half-Heusler ErNiSb (F-43m) was studied in r²SCAN, where its density of states within about 0.2 eV of the Fermi level equals 1.986 states/eV per atom, its mean Fermi velocity equals 0.163 10⁵ m/s, its spin polarisation near the Fermi level equals -99.22 %, its shear modulus (Hill average) equals 62.90 GPa, its Young's modulus (Hill average) equals 155.6 GPa and its elastic constant C11 equals 204.7 GPa.

Within rVV10, triclinic C28H24N2O4S4 (P-1) is found to have a mean electron mass of 2.13 m_e.

Within HSE, monoclinic NbTa4Mo (C2/m) is found to have a volume of 18 Å³/atom.

rhombohedral Hf4NbC3N2 (R-3m) was studied in GGA-PBEsol, where its energy of formation equals -1.4 eV/atom.

rhombohedral krypton (R-3m) was studied in LDA (remark: doubtful: it includes the strain energy of another functional's geometry), where its energy relative to the hcp structure equals 0.58 meV/atom.

Within SevenNet-0 (machine-learned potential), ThCr2Si2-type SmCo2P2 (+0.8% uniaxial strain along [001]) is found to have an energy relative to the unstrained cell of 0.224 meV/atom and a uniaxial stress, positive in tension of 0.597 GPa.

trigonal HfAlNbN3 (P-3m1) (P-3m1 order with 33% unlike pairs) was studied in PET-OMAD-S (machine-learned potential), where its energy of formation equals -1.4 eV/atom.

rhombohedral SrB2S4 (R-3) (+3% biaxial strain in the (0001) plane, other dimensions held) was studied in HSE, where its mean distance to the nearest neighbour equals 1.995 Å, its shortest distance from B to its first shell of neighbours equals 1.796 Å and its longest distance from B to its first shell of neighbours equals 1.816 Å.

cubic NbMoRuCo (F-43m) (+2.4% uniaxial strain along [111], other dimensions held) was studied in r²SCAN, where its density of states within about 0.2 eV of the Fermi level equals 0.921 states/eV per atom, its mean Fermi velocity equals 3.080 10⁵ m/s, its spin polarisation near the Fermi level equals 7.11 % and its largest spin moment on one atom equals 1.984 μB.

Within HISS+SOC, Nb8Ni3Pd (C2/m) is found to have a density of states within about 0.4 eV of the Fermi level of 0.599 states/eV per atom.

H4MnAs3NS6 (R3) was studied in HSE, where its volume equals 19 Å³/atom. Experimentally, H4MnAs3NS6 (R3) has a volume of 17.63 Å³/atom (93 K, diffraction).

Within SCC-DFTB+LJ (tight binding), monoclinic C28H22O2S4 (P21/c) (at 4 GPa) is found to have a theoretical smallest direct gap of 1.379 eV.

monoclinic NbWMo (C2/m) (at 16 GPa) was studied in GGA-PBEsol, where its volume equals 15 Å³/atom.

Within CHGNet 0.3.0 (machine-learned potential), trigonal TlNiScF6 (P312) is found to have a shear modulus (Hill average) of 9.71 GPa, a Young's modulus (Hill average) of 26.38 GPa, an elastic constant C11 of 59.08 GPa, an elastic constant C12 of 35.58 GPa, an elastic constant C13 of 23.14 GPa and an elastic constant C33 of 29.02 GPa.

Within sX-LDA, C10HgMn2O10 (P-1) (at 1.5 GPa) is found to have a theoretical smallest direct gap of 3.380 eV.

Within r²SCAN, tetragonal IrNiCu3Al5 (P4mm) (remark: doubtful) is found to have a shear modulus (Hill average) of 61.08 GPa, a Young's modulus (Hill average) of 162.8 GPa, an elastic constant C11 of 204.2 GPa, an elastic constant C13 of 149.9 GPa, an elastic constant C33 of 177.5 GPa and a Poisson's ratio (Hill average) of 0.333.

Within r²SCAN, monoclinic tin dioxide (P21) is found to have a volume of 22 Å³/atom. In the lab, SnO2 (P42/mnm) shows a volume of 11.92 Å³/atom (diffraction).

Within LDA, tetragonal CrPt6Sn (P4/mmm) is found to have a density of states within about 0.2 eV of the Fermi level of 1.064 states/eV per atom, a spin polarisation near the Fermi level of 58.13 % and a largest spin moment on one atom of 2.419 μB.

orthorhombic Cd4MgBeSe4Te2 (Pmm2) (at 3 GPa) was studied in HSE, where its lattice constant a equals 4.178 Å, its lattice constant b equals 4.213 Å, its lattice constant c equals 18.33 Å, its density equals 5.425 g/cm³, its mean distance to the nearest neighbour equals 2.546 Å and its mean distance from the Be site to its 4 nearest neighbours equals 2.396 Å.

Li2SrAsP (I4mm) was studied in AM05, where its volume equals 19 Å³/atom.

Within vdW-DF3-opt2, monoclinic TaCu5Au4 (C2/m) (remark: doubtful: it includes the strain energy of another functional's geometry) is found to have an energy of formation of 0.0 eV/atom.

Within HSE, stannite copper zinc silicon sulfide (I-42m) (+1.6% biaxial strain in the (110) plane) (remark: doubtful: the cell isn't fully relaxed) is found to have a theoretical smallest direct gap of 2.436 eV, an energy relative to the unstrained cell of 4.517 meV/atom and a mean in-plane stress, positive in tension of 3.852 GPa. When unstrained Cu2ZnSiS4 (wurtz-stannite, Pmn21) is measured, the smallest direct gap is 3.39 eV (single crystal, E perpendicular to c, extrapolated to 0 K, piezoreflectance).

hexagonal Fe4PtNi (P6/mmm) (+2% biaxial strain in the (0001) plane) was studied in PET-OMat-S (machine-learned potential), where its energy relative to the unstrained cell equals 11.73 meV/atom and its mean in-plane stress, positive in tension equals 3.021 GPa.

Within HSE, orthorhombic GaAl3P4 (Amm2) is found to have a theoretical band gap of 2.3 eV.

Within HSE06+D3, HgCl2 (Fm-3m) is found to have a theoretical band gap of 1.1 eV. In experiments on HgCl2 (Pnma), the band gap is 4.4 eV.

tetragonal HfCrAl6 (P4/mmm) was studied in MACE-MPA-0 (machine-learned potential) (remark: without LO-TO splitting), where its top optical phonon equals 329 cm-1.

Ba2AuP (R3m) was studied in HSE, where its mean electron mass equals 0.43 m_e.

monoclinic LiAs3O8 (C2/m) (+1.5% biaxial strain in the (001) plane) was studied in r²SCAN, where its mean electron mass equals 0.52 m_e.

monoclinic Pb6CdSnS8 (P2/m) was studied in TPSS (remark: doubtful: it includes the strain energy of another functional's geometry), where its energy of formation equals -0.5 eV/atom.

Within LDA, trigonal HfTiVTe6 (P3m1) (+1.6% biaxial strain in the (0001) plane, other dimensions held) is found to have a net moment of 0.1 μB/atom.

monoclinic BaPdGa (P21/c) was studied in HSE, where its density of states within about 0.4 eV of the Fermi level equals 0.523 states/eV per atom.

Within HSE, monoclinic RhGeS (P21/c) (on the lattice of RhSnS) is found to have a theoretical band gap of 0.2 eV.